Computed values

Compound  Space group  Functional  Result  measured
tantalum nickel sulfide  Cmcm  OFR2  lattice constant a 3.401 Å; lattice constant b 12.513 Å; lattice constant c 15.062 Å  a = 3.415, b = 12.146, c = 15.097 Å (orthorhombic, earlier experimental structure determination, on the paper's own axes)
Th3P4-type La3Te4  -  optB86b-vdW  lattice constant a 9.614 Å  a = 9.621 Å (Th3P4 type)
NaInTe2O6  Pbca  vdW-DF-cx  lattice constant a 8.072 Å; lattice constant b 13.614 Å; lattice constant c 10.805 Å  a = 8.265, b = 13.568, c = 10.673 Å (298 K, diffraction, on the paper's own axes)
L21 SnZrNi2  -  DFT (LDA)  lattice constant a 6.170 Å  a = 6.266 Å (diffraction)